crystal	symmetry	system	functional	remark	result	observed
4H-SiC, doped with 10^17.55 cm⁻³ Al, grown at 1500 °C with anion share 0.8	-	-	our DFT code (r2SCAN)	in holes, at the solubility limit	log10 of the doping limit per cubic centimeter 19.23	-
gallium-doped silicon with a dopant concentration of 10^18.7 cm⁻³, grown at 700 °C under a hydrogen partial pressure of 10^−2 bar and subsequently annealed at 475 °C	-	-	VASP (PBEsol with hybrid band edges)	-	base-10 logarithm of the hole concentration per cm³ 18.57; log10 dopant solubility [cm^-3] 18.90; chemical potential excess over saturation -0.0838 eV	-
cesium nonachlorodibismuthate	R3m	S substitutional on Cl	the study of a defect (r2SCAN+rVV10, against HSE06's band edges, with one trapped carrier's self-interaction removed)	-	defect formation energy at mid-gap under the most favorable growth conditions 0.66 eV	-
K2NiF4-type calcium orthosilicate	-	-	DFT-r2SCAN	-	modulus of rigidity 112 GPa; Young modulus 276 GPa	Ca2SiO4 (phase not stated): Young's modulus 140 GPa
rubidium metavanadate	Pbcm	-	DD-r2SCANH with spin-orbit coupling	-	theoretical VBM–CBM gap 6.4 eV	band gap 3.1 eV (powder, 295 K, diffuse reflectance)
ClV⁺ in 3C-SiC with side Sn and back Ge at (−0.8, +2, 0)% strain	-	-	our DFT code (PBE, 216 sites)	-	axial zero-field splitting 943.1 MHz; rhombic ZFS parameter 12.1 MHz; C-13 Fermi contact constant A_FC at C1 84.6 MHz; ¹³C hyperfine dipole–dipole term b at the C1 position 20.0 MHz	-
La3BaSb2	P4/nmm	-	DFT-PBE	-	average volume per atom 36 Å³ per atom	-
CuNi4Y	P-6m2	-	DFT-r2SCAN	-	ΔH_f -0.3 eV/atom	-
In2Ta2C	P-3m1	-	DFT-r2SCAN	-	magnetization M 0.0 Bohr magnetons per atom	-
WY6O12	R-3	-	DFT-HSE06	-	theoretical VBM–CBM gap 4.6 eV	-
tin difluoride	Fm-3m	-	DFT-r2SCAN	-	ΔH_f -2.3 eV/atom	SnF2 (C2/c): formation enthalpy -648.5 kJ/mol (298.15 K)
Li2BaCaH6	I-42m	-	DFT-r2SCAN	-	theoretical minimum direct band gap 2.60 eV	-